Simulation summary

hexagonal FeN3O3Br (P63mc, no. 186) was studied in HSE06+D3 (remark: doubtful), where its hole effective mass mh* harmonically averaged over directions equals 4.765 m0. triclinic Ag2AlGaSTe3 (P1, no. 1) was studied in HSE06 hybrid DFT, where its conduction-band effective mass equals 0.15 m0. tetragonal Sr4Au3Sb (I4/mmm, no. 139) (biaxially strained by +2% in the (001) plane, cell otherwise fixed) was studied in r2SCAN meta-GGA, where its near-Fermi-level density of states (DOS, window half-width ≈ 0.2 eV) equals 0.542 states/eV per atom, its E(ε) − E(0) equals 6.866 meV/atom and its average in-plane stress (σxx + σyy)/2 (tensile > 0) equals 1.784 GPa. orthorhombic C3H3IO2 (Cmce, no. 64) (under 1 GPa pressure) was studied in vdW-DF-cx, where its conduction-band effective mass equals 1.95 m0. tetragonal InAl4N2As3 (I-4m2, no. 119) was studied in DFT-LDA, where its Debye characteristic temperature from elastic data equals 365.8 K. hexagonal UFe3B2 (P6/mmm, no. 191) (biaxially strained by +4.5% in the (0001) plane, cell otherwise fixed) was studied in rSCAN, where its calculated band gap equals 0.0 eV. Within mBEEF, Hf2AlN (R-3m) is found to have a near-Fermi-level density of states (DOS, window half-width ≈ 0.2 eV) of 0.330 states/eV per atom and an average electron speed at the Fermi level of 5.236 10⁵ m/s. Within DFT-LDA, orthorhombic Cd4SeSPo2 (Aem2, no. 39) is found to have a calculated band gap of 0.0 eV. rhombohedral V3Cr3Sb2 (R32, no. 155) (under 5 GPa pressure) was studied in HSE06 hybrid DFT (remark: doubtful: the average over energy may be far from the value at the Fermi level itself, and can even change the other way), where its near-Fermi-level density of states (DOS, window half-width ≈ 0.2 eV) equals 0.475 states/eV per atom. Within DFT (PBEsol), orthorhombic WMn2B4 (Immm, no. 71) is found to have a net spin moment of 0.5 μB/atom. Within PET-MAD-S 1.6+D3(BJ) (machine-learned potential), monoclinic C13H10N4O5 (C2, no. 5) (-1.5% (010) biaxial strain) is found to have a volume of 9 Å³/atom. When unstrained C13H10N4O5 (C2) is measured, the volume is 9.89 Å³/atom (120 K, diffraction). Within RPA@r2SCAN, K2GaH5 (P4/mmm) is found to have a formation energy per atom of -0.1 eV atom⁻¹. Within r2SCAN meta-GGA, tetragonal SrLaAlO4 (I4mm, no. 107) (remark: doubtful) is found to have a hole effective mass mh* harmonically averaged over directions of 1.767 m0. Within DFT-LDA, tetragonal SrPdCuGe2 (I-4m2, no. 119) is found to have a calculated band gap of 0.0 eV. beta-brass (CuZn) (Pm-3m, no. 221) (-1.5% (111) biaxial strain) was studied in DFT (PBEsol), where its near-Fermi-level density of states (DOS, window half-width ≈ 0.2 eV) equals 0.240 states/eV per atom, its average electron speed at the Fermi level equals 13.04 10⁵ m/s, its E(ε) − E(0) equals 5.108 meV/atom and its average in-plane stress (σxx + σyy)/2 (tensile > 0) equals -4.675 GPa. Within BEEF-vdW, La2AsSe (C2/c) is found to have a formation energy per atom of -1.8 eV atom⁻¹.